Simulation summary

## CNNb2Ta2 [No. 44], lattice parameters set to Ta2Mo2CN values
BEEF-vdW results
calculated Eg: 0.00 eV

## GeMo2Si [No. 65]
PBEsol+DMFT results
largest screened d-shell local moment in the paramagnetic phase: 0.168 Bohr magnetons
maximum equal-time d-shell moment: 1.747 Bohr magnetons
quasiparticle mass renormalization: 1.145

## CaFeOS [No. 4], ε_biax = +1.2% in the (100) plane
DFT (r2SCAN) results
total magnetic moment per atom: 0.00 μB per atom

## PbTe [P63/mmc]
OFR2 results
atomic volume: 34.1 Å^3/atom
observed: PbTe (Fm-3m): volume 29.18 Å³/atom (diffraction)